DFT results

## Cs2Li4BiSb (space group Pmm2)
DFT-PBEsol results
remark: doubtful
hole effective mass (harmonic mean over directions): 0.281 m_e

## AcAgOTe (space group P4/nmm)
DFT-PBEsol results
average volume per atom: 22.7 Å³/atom

## Sr$_{4}$Ti$_{3}$O$_{10}$ (space group I4/mmm), -1.6% biaxial strain in the (110) plane
DFT-PBEsol results
lowest zone-center optical phonon frequency (negative if imaginary): 37.79 1/cm
average ε$_{∞}$: 5.653
n$_{avg}$ (long-wavelength limit, mean over directions): 2.378
measured: unstrained Sr4Ti3O10 (I4/mmm): electronic permittivity = 4.7 (powder, infrared reflectivity fit)

## CdPdAu6 (space group I4/mmm), at 4 GPa
DFT-PBEsol results
lowest zone-center optical phonon frequency (negative if imaginary): 59.41 1/cm